{"compound": "C1 Co1 Pd1 Y2", "space_group": "P4/mmm", "system": "+1% isotropic strain within the (001) plane", "method": "r2SCAN", "electronic DOS in a window of about ±0.2 eV centered on the Fermi energy [states/eV per atom]": 0.447, "E(ε) − E(0) [meV atom⁻¹]": 2.852, "mean in-plane normal stress in the tension-positive convention [GPa]": 2.624}
{"compound": "Mo3 Se8 W1", "space_group": "P-6m2", "system": "(0001) in-plane biaxial strain of -3%, no out-of-plane cell relaxation", "method": "LDA", "conduction-band effective mass [m0]": 0.43}
{"compound": "InZr3Bi5", "space_group": "P6/mmm", "method": "PET-OMat-S (machine-learned potential)", "c11 [GPa]": 86.56, "c12 [GPa]": 39.19, "c13 [GPa]": 16.41, "c33 [GPa]": 58.84, "c44 [GPa]": -2.50}
{"compound": "Br3 K1", "space_group": "R-3m", "method": "PBEsol", "c11 [GPa]": 8.46, "c12 [GPa]": 7.82, "c13 [GPa]": 8.64, "c33 [GPa]": 22.00, "c44 [GPa]": 0.30}
{"compound": "Ba1 Nb4 O12 Sr1", "space_group": "P2/m", "system": "+1.2% isotropic strain within the (100) plane", "method": "r2SCAN", "volume per atom [Å^3/atom]": 13.8}
{"compound": "Dy2PrFe3Ga", "space_group": "Cmcm", "method": "PBE", "formation energy from the elements [eV per atom]": -0.12}
{"compound": "Co3 Cu3 Pt1", "space_group": "R3m", "method": "EAM (force field)", "polycrystalline shear modulus in the Voigt-Reuss-Hill approximation [GPa]": 52.08, "isotropic Young's modulus in the Voigt–Reuss–Hill (VRH) scheme [GPa]": 139.7, "c11 [GPa]": 237.6, "c12 [GPa]": 114.3, "c13 [GPa]": 89.28, "c33 [GPa]": 259.3}
{"compound": "La2AsN", "space_group": "P4/mmm", "system": "+2.4% uniaxial strain along [110]", "method": "PBEsol+D3(BJ)", "E(ε) − E(0) [meV atom⁻¹]": 7.234, "uniaxial stress σ (positive in tension) [GPa]": 4.149}
{"compound": "Al1 As1 Cs1 H1", "space_group": "P3m1", "system": "+0.8% isotropic strain within the (0001) plane", "method": "SCAN", "volume per atom [Å^3/atom]": 24.9}
{"compound": "Si1 Te1", "space_group": "Imma", "system": "with the lattice vectors of SiSe", "method": "r2SCAN+D3(BJ)", "mean nearest-neighbor separation [Å]": 2.382, "avg. NN distance at the Te site (2 neighbors) [Å]": 2.449}
{"compound": "Cd1 Ge2 Hg3 P8 Si2", "space_group": "C2", "method": "optB86b-vdW", "electronic DOS in a window of about ±0.4 eV centered on the Fermi energy [states/eV per atom]": 0.195}
{"compound": "Cl8 F4 K3 Na1", "space_group": "I4/mmm", "method": "HSE06", "calculated density [g/cm³]": 2.154, "mean nearest-neighbor separation [Å]": 2.262, "lattice constant a [Å]": 7.386, "c lattice constant [Å]": 14.13, "avg. NN distance at the Na site (4 neighbors) [Å]": 2.428}
{"compound": "Cu3 O5 Sr2", "space_group": "Immm", "system": "-0.75% isotropic strain within the (001) plane", "method": "r2SCAN", "remark": "doubtful", "E(ε) − E(0) [meV atom⁻¹]": 1.184}
{"compound": "Ag1 Ba1 H1 O1", "space_group": "P4/nmm", "method": "HSE06", "remark": "doubtful: it includes the strain energy of another functional's geometry", "formation energy from the elements [eV per atom]": -1.14}
{"compound": "Be1 Se2 Te3 Zn4", "space_group": "R3m", "method": "PBEsol", "conduction-band effective mass [m0]": 0.11}
{"compound": "alpha-cristobalite GeO2", "space_group": "P4_12_12", "system": "-1.6% uniaxial deformation along [110]", "method": "LDA", "conduction-band effective mass [m0]": 0.43}
{"compound": "Al1 Ga1 P1 Sb1", "space_group": "Pmc2_1", "method": "SG4", "theoretical band gap [eV]": 0.18}
{"compound": "Sr4Zn", "space_group": "I4/mmm", "method": "HSE06", "bulk elastic modulus [GPa]": 15}
{"compound": "Ge1 S1 Sc6 Te4", "space_group": "C2/m", "method": "OFR2", "volume per atom [Å^3/atom]": 22.9}
{"compound": "Ni3Sn4", "space_group": "P-3m1", "method": "BEEF-vdW", "remark": "doubtful: it includes the strain energy of another functional's geometry", "formation energy from the elements [eV per atom]": -0.09, "experiment": "Ni3Sn4 (C2/m): formation enthalpy = -168 kJ/mol"}
{"compound": "Hf1 Nb2 P1", "space_group": "Cmcm", "method": "r2SCAN", "lattice constant a [Å]": 3.505, "b [Å]": 9.891, "c lattice constant [Å]": 8.009, "calculated density [g/cm³]": 9.457, "mean nearest-neighbor separation [Å]": 2.590, "minimum first-shell distance around Hf [Å]": 2.734}
{"compound": "MnAlPb", "space_group": "P4/nmm", "system": "on the lattice of MnAlGe", "method": "PBEsol+DMFT", "theoretical band gap [eV]": 0.00}
{"compound": "Sc4Se4TeS", "space_group": "C2/m", "method": "r2SCAN+rVV10", "volume per atom [Å^3/atom]": 24.8}
{"compound": "Mg1 Rh2 Si2 Y1", "space_group": "P-3m1", "method": "MS0", "volume per atom [Å^3/atom]": 16.7}
{"compound": "Bi4 Ge3 O12", "space_group": "I4/mmm", "system": "+1.5% uniaxial deformation along [110]", "method": "r2SCAN+D3(BJ)", "threshold energy for strong absorption (10 per micrometer) [eV]": 4.126, "reflectance R at λ = 589 nm [%]": 18.56, "index of refraction n for 589 nm light": 2.514, "k at 589 nm": 0.000, "index of refraction n for 193 nm light": 2.455, "k at 193 nm": 1.634, "experiment": "unstrained Bi4 Ge3 O12 (I-43d): refractive index = 2.15 (298 K)"}
{"compound": "Mo1 Se2", "space_group": "C2/m", "method": "r2SCAN+rVV10", "polycrystalline shear modulus in the Voigt-Reuss-Hill approximation [GPa]": 27.41, "isotropic Young's modulus in the Voigt–Reuss–Hill (VRH) scheme [GPa]": 68.70, "ν_H": 0.253}
{"compound": "Co1 Ge2", "space_group": "P4_2/mnm", "system": "+2% isotropic strain within the (001) plane", "method": "AM05", "volume per atom [Å^3/atom]": 16.5}
{"compound": "C2 Cl4 N3 P1", "space_group": "Cmcm", "system": "+1.5% isotropic strain within the (010) plane", "method": "PET-OMat-S+D3(BJ) (machine-learned potential)", "E(ε) − E(0) [meV atom⁻¹]": 0.435, "mean in-plane normal stress in the tension-positive convention [GPa]": 0.219}
{"compound": "As1 Cd1 P1", "space_group": "C2", "system": "P = 0.5 GPa", "method": "r2SCAN", "lattice constant a [Å]": 7.382, "b [Å]": 5.671, "c lattice constant [Å]": 6.384, "calculated density [g/cm³]": 5.681, "mean nearest-neighbor separation [Å]": 2.495, "minimum first-shell distance around Cd [Å]": 2.849}
{"compound": "Nb1 Pt2 S4 Se2", "space_group": "C2/m", "system": "P = 4.5 GPa", "method": "r2SCAN+D3(BJ)", "volume per atom [Å^3/atom]": 18.6}
{"compound": "Ir1 Y3", "space_group": "Cmcm", "system": "P = 6 GPa", "method": "SG4", "electronic DOS in a window of about ±0.2 eV centered on the Fermi energy [states/eV per atom]": 1.084}
{"compound": "C5 Ti3 W2", "space_group": "R-3m", "method": "PBEsol", "formation energy from the elements [eV per atom]": -0.54}